Computed values

formula; space group; case; method; remark; magnetic moment [Bohr magnetons per atom]; experiment
Al5Co2IrNiRu; Amm2; -; hybrid DFT (HSE06); -; 0.12; -
AsC2Mn4Ni; P-6m2; +0.8% isotropic strain within the (11-20) plane; hybrid DFT (HSE06); -; 1.43; -
Fe3Pt4Al intermetallic; Pmmm; -; DFT (LDA); -; 1.15; -
Ir2CoPdSi2; P3m1; on the lattice of Ir2CoNiSi2; DFT (r2SCAN); -; 0.16; -
BaCrO6P; P312; -; WC; -; 0.11; -
Fe4Mn3Ni; Pmmm; -; DFT-PBEsol; -; 1.51; -
RbCrSe2; R-3m; spins up-down-up-down; optPBE-vdW; -; 0.00; -
Cu2TiO4 (copper titanium oxide); Fd-3m; -; WC; -; 0.28; -
Fe6GaTl; P4/mmm; -; BEEF-vdW; -; 1.77; -
MoNbS8TaZr; Pmm2; -; DFT (r2SCAN); -; 0.08; -
Nb2ReS4Se2; P3m1; -; v2-sregTM; doubtful; 0.08; -
Mo2IrCo5; Amm2; -; DFT (LDA); -; 0.13; -
Sc4WMn5 intermetallic; P4/mmm; -; rev-vdW-DF2+SOC; -; 0.51; -
MnCrF6 (manganese chromium fluoride); R-3; -; r2SCAN+rVV10; -; 0.88; -
EuAgAl3; I4mm; -; PBEsol+U; -; 1.42; -
AuNiO2; C2/c; -; DFT-PBEsol; -; 0.19; -
FeMnPtPd2Ni3; Pm; at 4.5 GPa; DFT-PBEsol; -; 1.16; -
Co4RuNi intermetallic; P-6m2; -; DFT-PBEsol; -; 1.09; -
MgMnSe2 (magnesium manganese selenide); P-4m2; biaxially strained by +2% in the (001) plane, cell otherwise fixed; hybrid DFT (HSE06); -; 1.25; -
Co5Al intermetallic; P-62m; at p = 2 GPa; DFT-PBEsol; -; 1.09; -
NiAlAsSe; R3m; on the lattice of ZnAlAsSe; HISS; doubtful; 0.40; -
RhCo7 intermetallic; P-6m2; -; DFT-PBEsol; -; 1.51; -
NiPt; Pmma; -; MS1; -; 0.70; Ni0.5Pt0.5 (alloy, Fm-3m): saturation moment per atom = 0.22 μB (average moment per atom)
TaCo2Al intermetallic; Fm-3m; -0.5% isotropic strain within the (001) plane; DFT-PBEsol; doubtful: the smearing may have much effect on the result; 0.49; unstrained TaCo2Al (L2_1, Fm-3m): saturation moment per atom = 0.375 μB
ClCoO3Sr2; P4/nmm; AFM stacking of FM (100) layers; hybrid DFT (HSE06); -; 0.00; -
Y2MnS4 (yttrium manganese sulfide); Cmc2_1; AFM stacking of FM (001) layers; DFT-PBEsol; -; 0.00; -
Ag2CoI4 (silver cobalt iodide); P-42m; up-up-down spin configuration; PBEsol+SOC; -; 0.14; -
Mg2MnN4P; Fmm2; -; hybrid DFT (HSE06); -; 0.00; -
AlFeGe; I4mm; -; MGGAC; -; 0.33; -
SrNiMnGe2; I-4m2; -1% biaxial strain in the (110) plane; GAM; -; 0.70; -
Mn4RhPt intermetallic; F-43m; -; SCAN; not the ground state; 1.03; -
AlCu2Fe4Hf4In3Rh2; Fmm2; +1% isotropic strain within the (001) plane; HSE12s; doubtful; 0.34; -